DFT results

Formula & Symmetry & Case & Theory & Result & measured \\
\hline
TaNbV$_2$C$_3$ & R3m & - & r2SCAN meta-GGA & lattice constant a 3.035 Å; lattice constant c 29.18 Å; density 8.813 g/cm³; mean distance to the nearest neighbour 2.108 Å & - \\
CaNiAl$_3$O$_7$ & Cmme & - & PBE+U & lattice constant a 9.164 Å; lattice constant b 13.54 Å; lattice constant c 4.868 Å & - \\
RbMgIrCl$_6$ & P312 & - & DFT (PBEsol) & lattice constant a 6.250 Å; lattice constant c 7.376 Å; density 3.425 g/cm³; mean distance to the nearest neighbour 2.459 Å & - \\
rock-salt CdS & Fm$\bar{3}$m & at p = 7.5 GPa & HSE06 hybrid DFT & lattice constant a 5.320 Å; density 6.374 g/cm³; mean distance to the nearest neighbour 2.660 Å; shortest distance from Cd to its first shell of neighbours 2.660 Å; longest distance from Cd to its first shell of neighbours 2.660 Å; change in volume -7.449 % & CdS (Fm-3m) at ambient pressure: a = 5.464 Å (powder); CdS (P63mc) at ambient pressure: density = 4.82 g/cm³ (300 K) \\
Nb5C4N & R-3m & at 2.5 GPa & r2SCAN meta-GGA & lattice constant a 3.151 Å; lattice constant c 38.65 Å; density 7.894 g/cm³; mean distance to the nearest neighbour 2.216 Å; shortest distance from C to its first shell of neighbours 2.190 Å; longest distance from C to its first shell of neighbours 2.245 Å & - \\
BaVS3 & Cmc21 & - & DFT (PBEsol) & lattice constant a 6.642 Å; lattice constant b 11.40 Å; lattice constant c 5.502 Å; density 4.537 g/cm³; mean distance to the nearest neighbour 2.453 Å & a = 6.757, b = 11.487, c = 5.599 Å (diffraction, on the paper's own axes); BaVS3 (hexagonal, P63/mmc): density = 4.28 g/cm³ (X-ray diffraction) \\
V$_4$AuAlC$_2$ & P$\bar{6}$m2 & - & r2SCAN meta-GGA & lattice constant a 2.916 Å; lattice constant c 13.16 Å; density 7.740 g/cm³; mean distance to the nearest neighbour 2.194 Å & - \\
RbAlP & C2/m & +1.6% uniaxial strain along [010] & HSE06 hybrid DFT & lattice constant a 10.67 Å; lattice constant b 4.019 Å; lattice constant c 8.449 Å; density 3.027 g/cm³; mean distance to the nearest neighbour 2.702 Å; shortest distance from Rb to its first shell of neighbours 3.194 Å & - \\
Mg$_2$TiO$_4$ & Imma & at p = 4 GPa & HSE06 hybrid DFT & lattice constant a 5.827 Å; lattice constant b 11.95 Å; lattice constant c 8.365 Å; density 3.660 g/cm³; mean distance to the nearest neighbour 1.887 Å; shortest distance from Mg to its first shell of neighbours 2.019 Å & Mg2TiO4 (inverse spinel, Fd-3m) at ambient pressure: density = 3.55 g/cm³ \\
RbNa$_2$Bi & Pmmn & - & DFT (PBEsol) & lattice constant a 5.466 Å; lattice constant b 7.240 Å; lattice constant c 7.552 Å; density 3.783 g/cm³; mean distance to the nearest neighbour 3.385 Å & - \\
Rh$_7$Ag & Fm$\bar{3}$m & - & r2SCAN meta-GGA & lattice constant a 7.670 Å; density 12.19 g/cm³; mean distance to the nearest neighbour 2.712 Å; shortest distance from Rh to its first shell of neighbours 2.712 Å; longest distance from Rh to its first shell of neighbours 2.712 Å & - \\
Nb$_2$MoWPt$_2$Al$_{10}$ & Fmm2 & at p = 5 GPa & r2SCAN meta-GGA & lattice constant a 7.345 Å; lattice constant b 7.491 Å; lattice constant c 17.25 Å; density 7.877 g/cm³; mean distance to the nearest neighbour 2.629 Å & - \\